{"compound": "Er5Ge3C", "space_group": "P63/mcm", "system": "(10-11) surface, ending in half a plane of C over Er", "method": "DFT (r2SCAN)", "surface formation energy [J m⁻²]": 1.2}
{"compound": "C₄H₆AgN₃", "space_group": "I-42d, #122", "system": "hole trapped by its own lattice distortion", "method": "r2SCAN+rVV10", "remark": "no self-trapped carrier was found", "E_trap [eV]": 0.00}
{"compound": "C₂₀H₂₈N₈Na₂NiO₆", "space_group": "P-1, #2", "system": "(001) face, N (out of CN) termination above a half layer of H, C (out of CN), a half layer of H, C, N (out of CN), a half layer of H, H, C, N, C (out of CN) and H", "method": "r2SCAN+rVV10", "magnetization integrated within the sphere around each topmost Ni atom [μ_B]": 1.64}
{"compound": "DyP₅", "space_group": "P2₁/m, #11", "system": "(010) face, a half layer of DyP termination above P", "method": "DFT (r2SCAN)", "remark": "4f levels left out", "mean in-plane tensile surface stress [N/m]": 1.1}
{"compound": "Ba2Sc2O5", "space_group": "Pbam", "system": "(110) surface, ending in O over BaSc, from the bulk band edges", "method": "hybrid DFT (HSE06)", "ionization potential (IP) [eV]": 5.1}
{"compound": "cubic GaP", "system": "(Cd_{Ga} + V_{Ga}) complex", "method": "DFT (r2SCAN)", "remark": "Cd_Ga–v_Ga(0) can rearrange into a lower defect; the host may rearrange around Cd_Ga–v_Ga(0); Cd_Ga–v_Ga can rearrange into a lower defect", "(0/-2) transition level above the valence band [eV]": 0.77}
{"compound": "Ge₂SeS", "space_group": "P2₁/m, #11", "system": "(001) face, Ge termination above S, from the bulk band edges", "method": "r2SCAN+rVV10", "E_vac − E_CBM [eV]": 3.7}
{"compound": "MnP-type PtSi", "system": "dilute limit of Mo doping", "method": "DFT (r2SCAN)", "remark": "it replaces Pt; with a chemical potential of -1.38 eV for the replaced atom", "solution energy relative to the elemental solute [eV]": -0.60}
{"compound": "La2N2Se", "space_group": "C2/c", "system": "(31-1) surface, ending in N over La, from the bulk band edges", "method": "DFT (r2SCAN)", "ionization potential (IP) [eV]": 2.9}
{"compound": "Cd₂ZnSe₂S", "space_group": "Cmc2₁, #36", "system": "V_{Cd} defect", "method": "hybrid DFT (HSE06)", "remark": "further charges may be stable", "(+2/0) transition level above the valence band [eV]": 0.55, "(+2/0) transition level below the conduction band [eV]": 1.47, "(0/-2) transition level above the valence band [eV]": 0.89, "(0/-2) transition level below the conduction band [eV]": 1.14}
{"compound": "Sr₃O(CO₄)", "space_group": "I4/mcm, #140", "system": "Na_{Sr} defect, Wyck. 8h, x/a = 0.18, y/b = 0.68, z/c = 0, allowed chemical potentials that minimize the defect's E_f", "method": "r2SCAN with HSE06 band edges", "remark": "further charges may be stable", "formation energy (charge +1, Fermi level at VBM) [eV]": 0.03, "formation energy (charge -1, Fermi level at VBM) [eV]": 1.97}
{"compound": "Hf₇ZrO₁₆", "space_group": "I-4m2, #119", "system": "(001) face, 4 O termination above Hf₃Zr and, on the other side, 4 O termination above 4 Hf", "method": "DFT (r2SCAN)", "surface energy averaged over both terminations [J m⁻²]": 1.45, "filled surface-state position with respect to the VB maximum [eV]": 0.74, "depth of empty surface states below the conduction band minimum [eV]": 0.25, "directionally averaged mean tensile surface stress f [N/m]": 2.6}
{"compound": "HgZn2S3", "space_group": "Fdd2", "system": "Li on Hg's site, in the growth that favours it most", "method": "r2SCAN with HSE06 band edges", "remark": "further charges may be stable", "formation energy (E_F = E_g/2) [eV]": 0.05}
{"compound": "Gd₃RuO₇", "space_group": "Cmc2₁, #36", "method": "DFT (r2SCAN)", "E_form [eV per atom]": -3.0}
{"compound": "Sr2ZnMoO6", "space_group": "I4/m", "system": "Al on Zn's site", "method": "r2SCAN with HSE06 band edges", "remark": "further charges may be stable", "emission FWHM at 300 K for hole capture in charge state 0 [eV]": 0.59}
{"compound": "zinc-blende GaAs", "system": "interstitial Mn diffusion, q=+2, unpaired electrons: 5", "method": "DFT (r2SCAN)", "3D migration barrier [eV]": 0.70}
{"compound": "BiSbTe3", "space_group": "R3m", "system": "interstitial Bi", "method": "r2SCAN+rVV10 with HSE06 band edges", "remark": "further charges may be stable", "(+3/+2) triple donor level above the valence band [eV]": 0.63, "(+3/+2) triple donor level below the conduction band [eV]": 0.01, "(+2/+1) double donor level above the valence band [eV]": 0.64, "(+2/+1) double donor level below the conduction band [eV]": 0.00, "(+1/0) donor level above the valence band [eV]": 0.64, "(+1/0) donor level below the conduction band [eV]": 0.00}
{"compound": "r-BN", "lab value": "BN (F-43m): volume 5.91 Å³/atom (diffraction)", "method": "r2SCAN+rVV10", "mean atomic volume [Å3/atom]": 9}
{"compound": "Bi2GeO5", "space_group": "Cmc21", "lab value": "Bi2GeO5 (orthorhombic, Cmc21): optical gap 3.35 eV (powder, nanostructure, from absorption edge near 370 nm, nanosheet microflowers, UV-vis diffuse reflectance)", "method": "DFT (r2SCAN)", "calculated lowest direct bandgap including spin-orbit interaction [eV]": 2.92}
{"compound": "C₈H₂₄Cl₄N₂Pb", "space_group": "Cmc2₁, #36", "system": "(100) face, H termination above 2 H, C and C, from the bulk band edges", "method": "r2SCAN+rVV10", "ionization potential (IP) [eV]": 5.5}
{"compound": "Mg₄NiO₅", "space_group": "C2/m, #12", "system": "(101) face, Mg₄NiO₅ termination above Mg₄NiO₅, from the bulk band edges", "method": "hybrid DFT (HSE06)", "E_vac − E_CBM [eV]": 0.3}
{"compound": "SrSeO3", "space_group": "P21/m", "system": "F on O's site, site 2e at 0.83 0.25 0.89", "method": "hybrid DFT (HSE06)", "(+1/0) donor level above the valence band [eV]": 2.78, "(+1/0) donor level below the conduction band [eV]": 2.37, "(0/-1) acceptor level above the valence band [eV]": 2.94, "(0/-1) acceptor level below the conduction band [eV]": 2.21}
{"compound": "Ag3P11", "space_group": "Cm", "system": "Ag and P on each other's sites, charge: 0", "method": "DFT (r2SCAN)", "remark": "ends as another defect, in which an exchanged atom lies far from the site that it was given", "energy cost of swapping two nearby atoms [eV]": 2.63}
{"compound": "(Ti₀.₂₅Zr₀.₇₅)₂S", "space_group": "Pnnm, #58", "system": "random-alloy phase", "method": "DFT (r2SCAN)", "mean atomic volume [Å3/atom]": 18}